- Hf$_4$MoWPb$_2$ [#123]: r²SCAN unit-cell edge length a 3.528 Å, unit-cell edge length c 6.531 Å, density 14.38 g/cm³, average nearest-neighbor distance 2.944 Å, mean nearest-neighbour (NN) distance of molybdenum for a coordination number of 8 2.905 Å, mean nearest-neighbour (NN) distance of tungsten for a coordination number of 8 2.905 Å
- GeBi$_4$Te$_7$ [#164], Cd dopant on a Bi site (site 2 of 2), 1/12 substitution: r2SCAN+rVV10 unit-cell edge length a 4.342 Å, unit-cell edge length c 24.07 Å, average distance from the dopant site to its 6 nearest neighbors 3.065 Å, volumetric strain based on volume per atom -1.638 %
- MnCu$_2$TeO$_6$ [#146]: PBEsol (remark: doubtful) unit-cell edge length a 5.219 Å, unit-cell edge length c 13.55 Å
- RhPt$_3$Zn$_4$ [#123], Mg dopant on a Zn site, 1/16 substitution: r²SCAN unit-cell edge length a 4.284 Å, unit-cell edge length c 6.066 Å, average distance from the dopant site to its 8 nearest neighbors 2.656 Å, volumetric strain based on volume per atom 0.479 %
- Ti$_3$Pd$_5$ [#123]: r²SCAN unit-cell edge length a 3.276 Å, unit-cell edge length c 11.45 Å [observed: a = 3.263, c = 11.436 Å (tetragonal tP8)]
- Y$_2$IrPd$_3$Ga$_4$ [#115]: r²SCAN unit-cell edge length a 4.171 Å, unit-cell edge length c 10.43 Å
- chalcopyrite AgAlS$_2$, Cu dopant on an Al site, 1/10 substitution: r²SCAN unit-cell edge length a 5.708 Å, unit-cell edge length c 10.37 Å, average distance from the dopant site to its 4 nearest neighbors 2.264 Å, volumetric strain based on volume per atom -0.568 %
- YZnGe [#194]: r²SCAN unit-cell edge length a 4.188 Å, unit-cell edge length c 15.91 Å
- LaScAgGa, (110) film, about 13 Å thick: PBEsol unit-cell edge length a 5.057 Å, b lattice parameter 7.151 Å, average nearest-neighbor distance 2.921 Å, thickness t measured between outermost atomic centres 10.68 Å
- Ge, W on a lattice site, 1/54 substitution: r²SCAN (remark: doubtful: a missing or small moment may come from starting with too little spin, or none) unit-cell edge length a 5.680 Å, average distance from the dopant site to its 4 nearest neighbors 2.452 Å, volumetric strain based on volume per atom 0.320 %
- Fe$_2$IrAl$_3$ [#123]: PBEsol unit-cell edge length a 2.902 Å, unit-cell edge length c 8.641 Å, density 8.785 g/cm³, average nearest-neighbor distance 2.490 Å, minimum interatomic distance 2.468 Å
- NaTlCdTe2 [C2/m], In substituting for Cd, 1 in 6: r²SCAN unit-cell edge length a 18.07 Å, b lattice parameter 4.907 Å, unit-cell edge length c 8.821 Å, average distance from the dopant site to its 4 nearest neighbors 3.001 Å, volumetric strain based on volume per atom 0.490 %
- perovskite YVO$_3$ [#62]: r²SCAN unit-cell edge length a 5.673 Å, b lattice parameter 7.527 Å, unit-cell edge length c 5.256 Å [observed: a = 5.282, b = 5.614 Å (orthorhombic perovskite, single crystal, 300 K, Pbnm setting, diffraction, on the paper's own axes)]
- La$_2$PdNi$_3$As$_4$ [#115]: r²SCAN unit-cell edge length a 4.310 Å, unit-cell edge length c 9.512 Å
- BeCdSe$_2$ [#26]: PBEsol unit-cell edge length a 3.866 Å, b lattice parameter 6.955 Å, unit-cell edge length c 6.502 Å
- Fe2CoGa [P4/mmm]: PBEsol unit-cell edge length a 3.529 Å, unit-cell edge length c 3.693 Å
- RbTlAu$_2$I$_4$ [#23]: HSE06 unit-cell edge length a 8.498 Å, b lattice parameter 8.931 Å, unit-cell edge length c 9.190 Å, density 5.673 g/cm³, average nearest-neighbor distance 2.844 Å, minimum interatomic distance 2.579 Å
- CdSn$_3$Se$_4$ [#123], Bi dopant on a Sn site (site 2 of 2), 1/12 substitution: r²SCAN unit-cell edge length a 4.216 Å, unit-cell edge length c 11.88 Å, average distance from the dopant site to its 6 nearest neighbors 2.977 Å, volumetric strain based on volume per atom 0.576 %
- Ga$_2$S$_3$ [#36]: HSE06+D3 unit-cell edge length a 3.629 Å, b lattice parameter 18.81 Å, unit-cell edge length c 5.916 Å, density 3.875 g/cm³, average nearest-neighbor distance 2.283 Å, average spacing between adjacent layers 9.407 Å [observed: Ga2S3 (monoclinic, wurtzite superstructure, Cc): density 3.77 g/cm³]
- Mg$_2$Cd$_3$S$_5$ [#160], Ag dopant on a Mg site (site 1 of 2), 1/8 substitution: r²SCAN unit-cell edge length a 4.092 Å, unit-cell edge length c 50.34 Å, average distance from the dopant site to its 4 nearest neighbors 2.537 Å, volumetric strain based on volume per atom 0.217 %
- Ta$_3$B$_4$ [#71], Pd dopant on a Ta site (7-fold site), 1/15 substitution: r²SCAN unit-cell edge length a 3.117 Å, b lattice parameter 3.295 Å, unit-cell edge length c 14.03 Å, average distance from the dopant site to its 7 nearest neighbors 2.413 Å, volumetric strain based on volume per atom -0.153 %
- NiCuTe [#129]: r²SCAN unit-cell edge length a 4.067 Å, unit-cell edge length c 5.785 Å, density 8.672 g/cm³, average nearest-neighbor distance 2.559 Å, minimum interatomic distance 2.548 Å
- thortveitite-type In$_2$Ge$_2$O$_7$: r²SCAN unit-cell edge length a 6.700 Å, b lattice parameter 8.825 Å, unit-cell edge length c 4.944 Å, angle between the a and c axes of the conventional cell 102.5 deg [observed: a = 6.647, b = 8.773, c = 4.918 Å (300 K, X-ray diffraction, on the paper's own axes)]
- IrCoGe$_2$ [#225], Si dopant on a Ge site, 1/16 substitution: r²SCAN unit-cell edge length a 6.018 Å, average distance from the dopant site to its 8 nearest neighbors 2.539 Å, volumetric strain based on volume per atom -0.610 %